Computed values

1. LiCdFeF6 (space group P-31c, No. 163): HSE06 theoretical band gap 5.2 eV
2. MnNiSi2 (space group P21), (10-1) surface: r2SCAN surface energy 1.6 J/m2
3. ZnMn3O7 (0001) surface (space group R-3, No. 148): r2SCAN ionization energy 7.2 eV
4. KAg2Cl3 (space group Immm, No. 71): AFQMC on the volume (with the RPA's size correction) bulk modulus by AFQMC 23.7 GPa, volume by AFQMC 24.81 Å³ per atom, correction by AFQMC to the volume 1.7 %
5. rhombohedral Ir3Te8: r2SCAN+rVV10 density 9.85 g/cm³, energy above competing phases 1 meV/atom, cohesive energy 4.19 eV/atom, states at Fermi level 0.31 per eV per atom
6. chalcopyrite AgInSe2: r2SCAN theoretical band gap 0.4 eV; vs lab value: band gap = 1.24 eV (chalcopyrite)
7. YFe6Ga6 (001) surface (space group Immm, No. 71): r2SCAN surface energy 1.7 J/m2
8. kotoite-type Cd3(BO3)2: an optimally tuned hybrid with spin-orbit coupling theoretical band gap 4.4 eV
9. ordered CdTe0.2Se0.8 (space group I-4, No. 82): r2SCAN energy of formation -0.7 eV/atom
10. ErMn2Ge2 (space group I4/mmm), (112) surface: r2SCAN surface energy 1.3 J/m2
11. ScZr2N (space group Cmmm, No. 65): PBEsol density 5.66 g/cm³, energy above competing phases 78 meV/atom, states at Fermi level 0.70 per eV per atom
12. Rh2CoSn (space group I4/mmm, No. 139): r2SCAN largest atomic moment 2.13 μB, magnetisation 0.55 T, size of the spin polarisation at Fermi level 21 %; vs lab value: saturation moment per atom = 0.61 μB
13. CaPd3O4 (110) surface (space group Pm-3n, No. 223): r2SCAN work function 4.3 eV
14. Co5SiB2 (space group I4/mcm, No. 140): r2SCAN density 7.74 g/cm³, energy above competing phases 17 meV/atom, cohesive energy 5.34 eV/atom, states at Fermi level 0.35 per eV per atom
15. MgMnGe (space group P-62m), double counting: fixed, bands: r2scan, kelvin: 600: r2SCAN+DMFT at 600 K with a fixed double counting magnetic ions' share of the states at the poorer edge of the gap by DMFT, taken as 0 if there is no gap or a wide band sets it 0.00 %, mean lasting moment of the Mn atoms by DMFT 3.15 μB
16. double perovskite Ba2FeMoO6 (space group Fm-3m, No. 225): r2SCAN density 6.61 g/cm³, energy above competing phases -14 meV/atom, cohesive energy 5.72 eV/atom, states at Fermi level 0.18 per eV per atom
17. double perovskite Sr2GdRuO6: r2SCAN largest atomic moment 6.82 μB, magnetisation 0.00 T, lead of parallel spins over the best other order -34 meV per magnetic atom
18. Cu2ZnSiTe2Se2 (space group P1): HSE06 theoretical least direct gap 1.69 eV, theoretical band gap with spin-orbit coupling 1.56 eV
19. MgGa2GeN4 (space group Pmn2_1, No. 31): r2SCAN volume 12 Å³/atom
20. NaHgPO4 (space group Cmcm, No. 63): r2SCAN bulk modulus 77 GPa
21. Mg3Ru2 (110) surface (space group P4_132, No. 213): r2SCAN surface energy 1.4 J/m2
22. anti-Ruddlesden-Popper Ca4P2O: the RPA on formation and cohesion (on r2SCAN's orbitals) cohesive energy by the RPA 4.04 eV per atom, formation energy by the RPA -1.85 eV per atom
23. Sr2Mg3H10 (space group C2/m): r2SCAN shear modulus 30 GPa, Young's modulus 74 GPa
24. NdCdIn2 (space group P4/mmm), (111) surface: r2SCAN surface energy 0.9 J/m2